Calculated properties

## BiNiO2S (P4mm, tetragonal)
HSEsol results
largest local magnetic moment (spin contribution): 1.256 μB

## AsO5V2 (I41/amd, tetragonal)
PBE+U results
largest local magnetic moment (spin contribution): 2.320 μB

## BiCrMoO6 (P42nm, tetragonal)
r²SCAN results
largest local magnetic moment (spin contribution): 2.840 μB

## MnGeO3 (manganese metagermanate) (R3c, rhombohedral), (0001) in-plane biaxial strain of -2.4%
GGA-PBE results
largest local magnetic moment (spin contribution): 4.262 μB
elastic strain energy: 15.87 meV/atom
average in-plane stress (tensile positive): -10.21 GPa
experiment: unstrained MnGeO3 (orthopyroxene (enstatite type), Pbca): ordered moment 4.37 μB (for Mn, 1.1 K, first Mn sublattice, neutron diffraction)

## Ba3O5V (I4/mcm, tetragonal)
PBE+U results
largest local magnetic moment (spin contribution): 0.950 μB

## BMo3Ni3 (Fd-3m, cubic)
GGA-PBE results
largest local magnetic moment (spin contribution): 0.000 μB

## FeNd2O6Sc (P4/mmm, tetragonal), keeping the La2FeScO6 lattice
HSE06 results
remark: doubtful
largest local magnetic moment (spin contribution): 2.982 μB

## CdCl6Cu2Mn (R3, rhombohedral)
GGA-PBEsol results
largest local magnetic moment (spin contribution): 4.391 μB

## SrMnCr4O8 (Imm2)
PBE+U results
largest local magnetic moment (spin contribution): 4.670 μB

## Cr3La2Na2O10 (Immm, orthorhombic)
r²SCAN results
largest local magnetic moment (spin contribution): 2.250 μB

## AsKMn (P4/nmm, tetragonal)
GGA-PBE results
largest local magnetic moment (spin contribution): 3.430 μB
experiment: ordered moment 4.03 μB (powder, for Mn, 14 K, neutron diffraction)

## Li3Co3MnO8 (R-3m)
PBE+U results
largest local magnetic moment (spin contribution): 3.080 μB